Simulation summary

formula & space group & system & theory & remark & result & observed \\
\hline
Au2HgSiSe3Te & Cm & - & sX-LDA & - & calculated band-gap energy 0.21 eV & - \\
Nb2VPt & P4_2/mmc & moments aligned ferromagnetically & OFR2 & - & N(E) within ~0.4 eV of E$_F$ 1.012 states/eV per atom; spin polarisation in the vicinity of the Fermi level 10.87 %; maximum site-projected spin moment 0.625 Bohr magnetons & - \\
B$_3$N$_2$P & Fmm2, No. 42 & at 3 GPa & BEEF-vdW & - & median photon energy hν for optical transitions 4.317 eV & - \\
Hf$_2$Nb$_2$S$_7$Te & Pm, No. 6 & - & rVV10 & without LO-TO splitting & highest Γ-point phonon frequency 361 1/cm & - \\
SnHf$_4$S$_5$Se$_5$ & P3m1, No. 156 & - & rev-vdW-DF2 & - & calculated band-gap energy 0.16 eV & - \\
CH3F2NOS & P-1 & -1% biaxial strain in the (100) plane & HISS & - & calculated band-gap energy 7.91 eV & - \\
C$_6$H$_{14}$N$_4$O$_6$ & P2$_1$/c, No. 14 & - & r²SCAN+D3(BJ) & - & volume 8.4 Å³/atom & volume = 8.95 Å³/atom (200 K, diffraction) \\
RhPdO2 & R-3m & -0.8% uniaxial strain along [0001] & SOGGA & - & calculated band-gap energy 0.00 eV & unstrained RhPdO2 (R-3m): band gap = 0 eV (metallic, no gap) \\
C$_{10}$H$_4$I$_2$N$_4$S$_4$ & P2$_1$/c, No. 14 & - & HISS & - & calculated band-gap energy 1.64 eV & - \\
Ga$_6$N$_2$P$_3$As & P3m1, No. 156 & - & MACE-MPA-0 (machine-learned potential) & - & volume 18.1 Å³/atom & - \\
ZrCo$_2$Si$_2$ & I4/mmm, No. 139 & +3% biaxial strain in the (100) plane & DFT-HSE06 & - & calculated band-gap energy 0.00 eV & - \\
InYSe2 & C2/c & - & SG4 & doubtful: it includes the strain energy of another functional's geometry & heat of formation -1.06 eV/atom & - \\
TaNb2Mo2W6 & Cm & - & WC & - & N(E) within ~0.4 eV of E$_F$ 0.454 states/eV per atom & - \\
rock-salt InAs & Fm-3m & - & BLYP & - & calculated band-gap energy 0.00 eV & InAs (phase not stated): band gap = 0.36 eV (typical value) \\
C$_{10}$H$_8$N$_6$ & P2$_1$/c, No. 14 & +3.38% shear strain between [100] and [010] & r²SCAN+D3(BJ) & doubtful & directional harmonic mean hole mass ⟨1/m$_h$*⟩⁻¹ 3.281 mₑ & - \\
Ga$_4$InAlCu$_2$La$_2$ & Pmm2, No. 25 & on the lattice of La2Au2AlInGa4 & MACE-MPA-0 (machine-learned potential) & - & bulk elastic modulus 51 GPa & - \\
VHf$_2$Te$_6$ & C2/m, No. 12 & - & r²SCAN+D3(BJ)-ATM & - & volume 30.2 Å³/atom & - \\
C$_6$H$_6$BrN & P2$_1$/m, No. 11 & at 6 GPa & PBEsol+D3 & - & electron effective mass m* 2.63 mₑ & - \\
Al$_2$In$_2$BP$_5$ & Cm, No. 8 & +1.2% biaxial strain in the (010) plane & DFT-HSE06 & - & volume 20.5 Å³/atom & - \\
Mo$_2$WSe$_4$Te$_2$ & P$\bar{6}$m2, No. 187 & - & r²SCAN+D3(BJ) & - & calculated band-gap energy 0.55 eV & - \\
InAl3Sb4 & Fmmm & - & DFT-r2SCAN & - & N(E) within ~0.2 eV of E$_F$ 0.551 states/eV per atom & - \\
PdInSn & P4mm & at 4 GPa & DFT-r2SCAN & - & volume 20.2 Å³/atom & - \\
LuKTe$_2$ & P6$_3$/mmc, No. 194 & - & BEEF-vdW & - & directional harmonic mean hole mass ⟨1/m$_h$*⟩⁻¹ 0.387 mₑ & - \\
Ge4Si5C3 & P3m1 & -0.8% biaxial strain in the (0001) plane & GFN1-xTB (tight binding) & - & volume 17.1 Å³/atom & - \\
SnGeS$_3$ & - & two-dimensional crystal, +2% biaxial strain in its plane & DFT-r2SCAN & - & valence band maximum below the vacuum level 6.07 eV & - \\
MoV$_2$O$_6$ & P$\bar{3}$1m, No. 162 & +3.6% biaxial strain in the (0001) plane & TM & - & magnetic moment per atom 0.44 μB per atom & - \\
NiAs-type BeTe & - & - & DFT-r2SCAN & - & volume 19.4 Å³/atom & - \\
CsCl-type PbS & - & - & r²SCAN+D3(BJ) & - & N(E) within ~0.2 eV of E$_F$ 0.246 states/eV per atom; average band velocity magnitude at E$_F$ 4.250 10⁵ m/s & - \\
BaAl2O4 & P6322 & +2.4% uniaxial strain along [0001] & MS2 & - & elastic strain energy 4.979 meV per atom; applied uniaxial stress (σ > 0 for tension) 4.672 GPa & - \\
Cd3Cu3TeS3Se2 & Cm & - & SevenNet-l3i5 (machine-learned potential) & - & heat of formation -0.32 eV/atom & - \\
Ru$_3$Mo$_2$ & P3m1, No. 156 & at 4 GPa & DFT-r2SCAN & - & cell parameter a 2.733 angstrom; c 22.00 angstrom; ρ 11.55 g/cm³; ⟨d$_{NN}$⟩ 2.673 angstrom; minimum distance from Ru to its nearest neighbors 2.639 angstrom; longest Ru–neighbour distance in the first coordination sphere 2.733 angstrom & - \\
CdI$_3$ & C2, No. 5 & +1.6% biaxial strain in the (100) plane & DFT-PBEsol & - & volume 44.2 Å³/atom & - \\